Simulation summary

As measured, Nb4Na2O11 (C2/c) has a band gap of 3.6 eV (powder). When Nb4Na2O11 (#12) is calculated with DFT-r2SCAN, the calculated widest gap in the density of states around EF is 3.149 eV and the calculated HOMO-LUMO gap is 3.149 eV.
We ran AM05 on the Vac_Sn^0 defect in ordered Sn0.5Ge0.5O2 (#31) (24-atom cell) and found that its calculated widest gap in the density of states around EF is 1.040 eV and its calculated HOMO-LUMO gap is 0.000 eV.
We ran HSE06@PBE on the Zn_Cd^0 defect (site 2 of 2) in Zn2CdO3 (#8) (36-atom cell) and found that its calculated widest gap in the density of states around EF is 1.871 eV and its calculated HOMO-LUMO gap is 1.871 eV.
Experiment gives undoped Sc2O3 (Ia-3) a band gap of 5.9 eV (single crystal). When the Vac_Sc^0 defect (site 1 of 2) in cubic Sc2O3 (40-atom cell) is calculated with HSEsol, the calculated widest gap in the density of states around EF is 4.364 eV, the calculated HOMO-LUMO gap is 0.434 eV, the net spin magnetisation per cell is 3 μ_B and the highest spin moment of any atom is 0.675 μ_B.